Experimentally, BaB6 (Pm-3m) has a Debye temperature of 824 K. At the DFT (r2SCAN) level, barium hexaboride (BaB6) (#221) shows a longitudinal wave velocity of the polycrystalline aggregate of 8.800 km s⁻¹, a transverse sound velocity vt of the polycrystalline aggregate of 5.669 km s⁻¹ and an elastic-constant Debye temperature TD of 830.6 K.
At the DFT (PBEsol) level, GaAlN2 (P3m1) (-1.5% uniaxial strain along [0001]) shows a theoretical band gap of 2.80 eV.
According to DFT (PBEsol), a two-dimensional crystal of lead(II) oxide (PbO) (remark: without LO-TO splitting) has a highest Γ-point phonon frequency of 514 1/cm.
According to DFT (PBE), BaCuB2O5 (C2) (+4.5% biaxial strain in the (001) plane, other dimensions held) has a largest local magnetic moment (spin contribution) of 0.588 Bohr magnetons, an E_strained − E_unstrained of 24.26 meV per atom and an average in-plane stress (tensile positive) of 6.156 GPa.
At the DFT (r2SCAN) level, CdZnTe2 (P3m1) shows a theoretical band gap of 1.21 eV.
At the DFT (PBE) level, AlBe3Bi2P (#187) (at 8 GPa) shows a theoretical band gap of 0.00 eV.
According to DFT (r2SCAN), AlBSb2 (#160) (biaxially strained by -0.5% in the (0001) plane) has a density of states within about 0.2 eV of the Fermi energy of 0.022 states/eV per atom, an E_strained − E_unstrained of 0.525 meV per atom and an average in-plane stress (tensile positive) of -0.723 GPa.
When unstrained Cu2O (cuprite, Pn-3m) is measured, the highest zone-centre phonon is 605 cm⁻¹ (single crystal, infrared reflectance with Kramers-Kronig transformation). At the DFT (PBEsol) level, cuprous oxide (Cu2O) (#224) (biaxially strained by +2.4% in the (111) plane) (remark: without LO-TO splitting) shows a highest Γ-point phonon frequency of 659 1/cm.